Formula & Symmetry & Case & experiment & Functional & Remark & Result \\
\hline
Pd$_{2}$CuAu & P3m1, #156 & on the lattice of Pd2CuIn & - & WC & doubtful & density of states within about 0.2 eV of the Fermi level 0.800 states/eV per atom \\
L12 ScPt$_{3}$ & - & - & - & DFT-r2SCAN & - & density of states within about 0.2 eV of the Fermi level 0.662 states/eV per atom; mean Fermi velocity 4.049 10⁵ m/s \\
AlB2-type ScB$_{2}$ & P6/mmm, #191 & +1.6% biaxial strain in the (10-10) plane & - & DFT-PBEsol & - & density of states within about 0.2 eV of the Fermi level 0.316 states/eV per atom; mean Fermi velocity 5.983 10⁵ m/s; Drude plasma energy (mean over directions) 5.595 eV; resistivity times mean free path, ρλ (mean over directions) 9.771 10⁻¹⁶ Ω m²; energy relative to the unstrained cell 7.734 meV/atom; mean in-plane stress, positive in tension 7.625 GPa \\
Ag & Fm$\bar{3}$m, #225 & - & - & PBE+SOC & - & density of states within about 0.2 eV of the Fermi level 0.268 states/eV per atom; mean Fermi velocity 14.23 10⁵ m/s \\
TaNbC2 & P4/mmm & - & - & DFT-PBE & - & density of states within about 0.2 eV of the Fermi level 0.334 states/eV per atom; mean Fermi velocity 8.656 10⁵ m/s \\
CsCl-type LiAg & - & - & - & DFT-PBEsol & - & density of states within about 0.2 eV of the Fermi level 0.303 states/eV per atom \\
Ti2CuAl & P3m1 & - & - & DFT-PBE & - & density of states within about 0.2 eV of the Fermi level 0.577 states/eV per atom; mean Fermi velocity 2.676 10⁵ m/s \\
rock-salt HfN & Fm-3m & - & HfN (Fm-3m): plasma energy = 7.3 eV (film, 295 K, Drude-Lorentz fit to published optical spectra) & DFT-PBEsol & - & density of states within about 0.2 eV of the Fermi level 0.301 states/eV per atom; mean Fermi velocity 11.02 10⁵ m/s; Drude plasma energy (mean over directions) 9.325 eV; resistivity times mean free path, ρλ (mean over directions) 6.459 10⁻¹⁶ Ω m² \\
NaAlGa & P4/nmm, #129 & - & - & revPBE+D3(BJ) & - & density of states within about 0.2 eV of the Fermi level 0.377 states/eV per atom \\
silver subfluoride (Ag$_{2}$F) & P$\bar{3}$m1, #164 & - & - & PBE+D3(BJ) & - & density of states within about 0.2 eV of the Fermi level 0.120 states/eV per atom \\
CoAgAl$_{3}$ & P3m1, #156 & - & - & DFT-PBEsol & - & density of states within about 0.2 eV of the Fermi level 0.265 states/eV per atom; shear modulus (Hill average) 73.25 GPa; Young's modulus (Hill average) 184.0 GPa; elastic constant C11 217.8 GPa; elastic constant C12 83.19 GPa; elastic constant C13 69.49 GPa \\
CaCd & Pm-3m & on the lattice of SrCd & - & DFT-PBEsol & - & density of states within about 0.2 eV of the Fermi level 0.765 states/eV per atom; mean Fermi velocity 6.421 10⁵ m/s; shear modulus (Hill average) 14.61 GPa; Young's modulus (Hill average) 33.80 GPa; elastic constant C11 29.69 GPa; elastic constant C12 9.74 GPa \\
TaW$_{3}$ & Cmmm, #65 & - & - & rev-vdW-DF2 & - & density of states within about 0.2 eV of the Fermi level 0.389 states/eV per atom; mean Fermi velocity 7.432 10⁵ m/s \\
ScCuAs2 & P4/nmm & on the lattice of YCuAs2 & - & DFT-PBEsol & - & density of states within about 0.2 eV of the Fermi level 0.306 states/eV per atom \\
WIr$_{2}$Ti & P4/mmm, #123 & - & - & DFT-r2SCAN & - & density of states within about 0.2 eV of the Fermi level 0.727 states/eV per atom; mean Fermi velocity 4.422 10⁵ m/s; shear modulus (Hill average) 123.5 GPa; Young's modulus (Hill average) 325.1 GPa; elastic constant C11 541.2 GPa; elastic constant C12 137.6 GPa \\
antiperovskite Sc$_{3}$InN & - & - & - & DFT (LDA) & - & density of states within about 0.2 eV of the Fermi level 0.458 states/eV per atom \\
BP & P$\bar{6}$m2, #187 & - & - & GFN1-xTB (tight binding) & - & density of states within about 0.2 eV of the Fermi level 0.416 states/eV per atom; mean Fermi velocity 10.18 10⁵ m/s; energy relative to the zinc blende structure 1162 meV/atom \\
NbWSi$_{4}$ & P4/mmm, #123 & - & - & DFT-PBE & - & density of states within about 0.2 eV of the Fermi level 0.244 states/eV per atom \\
Al & Fm-3m & at 12 GPa & Al (Fm-3m) at ambient pressure: shear modulus = 25.5 GPa (polycrystal, 293 K), Young's modulus = 70 GPa (bulk); Al (face-centred cubic, Fm-3m) at ambient pressure: C12 = 61 GPa (literature experiment); Al (fcc, Fm-3m) at ambient pressure: C11 = 108 GPa (single crystal, 298 K) & DFT (LDA) & - & density of states within about 0.2 eV of the Fermi level 0.352 states/eV per atom; mean Fermi velocity 14.66 10⁵ m/s; shear modulus (Hill average) 57.88 GPa; Young's modulus (Hill average) 152.0 GPa; elastic constant C11 199.3 GPa; elastic constant C12 103.2 GPa \\
rock-salt ScSb & - & - & - & DFT-PBEsol & - & density of states within about 0.2 eV of the Fermi level 0.185 states/eV per atom; mean Fermi velocity 6.922 10⁵ m/s; shear modulus (Hill average) 38.20 GPa; Young's modulus (Hill average) 97.40 GPa; elastic constant C11 169.6 GPa; elastic constant C12 23.31 GPa \\
HfNbC$_{2}$ & P$\bar{3}$m1, #164 & - & - & DFT-PBEsol & - & density of states within about 0.2 eV of the Fermi level 0.333 states/eV per atom; mean Fermi velocity 5.278 10⁵ m/s; shear modulus (Hill average) 154.5 GPa; Young's modulus (Hill average) 385.7 GPa; elastic constant C11 471.4 GPa; elastic constant C12 135.3 GPa \\
α-Ta & - & +0.75% biaxial strain in the (001) plane & - & optB88-vdW & - & density of states within about 0.2 eV of the Fermi level 1.378 states/eV per atom; mean Fermi velocity 5.835 10⁵ m/s; energy relative to the unstrained cell 1.422 meV/atom; mean in-plane stress, positive in tension 1.590 GPa \\
gamma TiAl & - & - & - & DFT-PBEsol & - & density of states within about 0.2 eV of the Fermi level 0.907 states/eV per atom; mean Fermi velocity 3.679 10⁵ m/s; Drude plasma energy (mean over directions) 4.915 eV; Drude plasma energy (in the basal plane) 5.090 eV; Drude plasma energy (along c) 4.544 eV; resistivity times mean free path, ρλ (mean over directions) 8.680 10⁻¹⁶ Ω m² \\
kotulskite (PdTe) & P6$_{3}$/mmc, #194 & +0.75% biaxial strain in the (0001) plane & - & DFT-r2SCAN & - & density of states within about 0.2 eV of the Fermi level 0.492 states/eV per atom; mean Fermi velocity 5.960 10⁵ m/s; Drude plasma energy (mean over directions) 5.647 eV; Drude plasma energy (in the basal plane) 5.133 eV; Drude plasma energy (along c) 6.556 eV; resistivity times mean free path, ρλ (mean over directions) 10.31 10⁻¹⁶ Ω m² \\